1. Ti3Mo2C2N3 (space group R3m): DFT (PBEsol) near-Fermi-level density of states (DOS, window half-width ≈ 0.2 eV) 0.434 states/eV per atom
2. cubic TiRh7 (space group Fm-3m), -1% biaxial strain in the (110) plane: DFT (PBEsol) cell volume per atom 13.4 Å^3/atom
3. monoclinic C14H18Au2Cl4N2 (space group C2/m), +0.75% biaxial strain in the (001) plane: rVV10 (remark: doubtful) me* 1.25 m0
4. gamma''-NbNi3, +2% uniaxial strain along [001]: r2SCAN meta-GGA near-Fermi-level density of states (DOS, window half-width ≈ 0.2 eV) 0.398 states/eV per atom, Fermi velocity averaged over the Fermi surface 4.194 10⁵ m/s, strain-induced change in total energy 3.091 meV/atom, σ (uniaxial, tension positive) 4.312 GPa
5. tetragonal CoNi2Ga (space group P4/mmm), -3% biaxial strain in the (001) plane, other dimensions held: SevenNet-l3i5 (machine-learned potential) lowest zone-center optical phonon frequency (negative if imaginary) 163.3 cm-1
6. rock-salt NaCl, +2.25% biaxial strain in the (110) plane: r2SCAN meta-GGA cell volume per atom 22.3 Å^3/atom [measured: unstrained NaCl (Fm-3m): volume = 22.43 Å³/atom (diffraction)]
7. triclinic Fe3As2O8 (space group P-1), -2% biaxial strain in the (001) plane: HSE06 hybrid DFT longest As–neighbour distance in the first coordination sphere 1.694 Å, lattice strain perpendicular to the (001) planes 1.814 %
8. TiNiSi-type MnCoSi, -2% uniaxial strain along [010]: MACE-MPA-0 (machine-learned potential) cell volume per atom 11.9 Å^3/atom [measured: unstrained MnCoSi (Pnma): volume = 12.27 Å³/atom (diffraction)]
9. hexagonal FeZn2Al6 (space group P-62m), +1% biaxial strain in the (0001) plane: PBEsol+DMFT largest persistent d-electron local moment in the paramagnet 0.160 μB, maximum short-time (τ = 0) d-shell moment 1.621 μB, quasi-particle mass in units of the bare band mass 1.098
10. cubic GeSnO3 (space group Pm-3m): mBJ calculated smallest direct gap 3.231 eV
11. Cr2NbVO8 (space group P2/m): DFT (PBEsol) D_calc 5.165 g/cm³, average nearest-neighbor distance 1.918 Å, unit-cell edge length a 4.535 Å, length of lattice vector b 2.949 Å, c lattice constant 9.038 Å, lattice angle β of the conventional cell 90.72 degrees
12. tetragonal Ti2CoAu (space group P4/mmm): HSE06 hybrid DFT near-Fermi-level density of states (DOS, window half-width ≈ 0.2 eV) 0.450 states/eV per atom, degree of spin polarisation around EF 13.15 %, largest local magnetic moment (spin contribution) 1.787 μB
13. triclinic HfTiV2Se2Te6 (space group P1), on the lattice of HfTiZr2Se2Te6: rVV10 near-Fermi-level density of states (DOS, window half-width ≈ 0.4 eV) 0.669 states/eV per atom, degree of spin polarisation around EF 54.68 %, largest local magnetic moment (spin contribution) 1.564 μB
14. orthorhombic Sc4SbS3 (space group Pmm2): HISS cell volume per atom 19.9 Å^3/atom
15. tetragonal YCuZnGa2 (space group I4mm): DFT-LDA (remark: doubtful: it includes the strain energy of another functional's geometry) ΔHf -0.48 eV per atom
16. orthorhombic Li3Ag2Cu (space group Amm2), -3% biaxial strain in the (001) plane: DFT (PBEsol) near-Fermi-level density of states (DOS, window half-width ≈ 0.2 eV) 0.328 states/eV per atom, average in-plane stress (tensile positive) -2.934 GPa